Calculated properties

- nisbite (nickel diantimonide): revPBE volume 22.3 Å³/atom; vs expt.: volume 20.95 Å³/atom (diffraction)
- ordered PtSe1.5Te0.5 in P-3m1, #164, -1% biaxial strain in the (0001) plane: PBE+D3(BJ) volume 20.6 Å³/atom
- SnSc2BaO6 in R32, #155: PBE+U+D3(BJ)-ATM volume 13.5 Å³/atom
- InGaPSb in R3m: SevenNet-l3i5 (machine-learned potential) volume 28.2 Å³/atom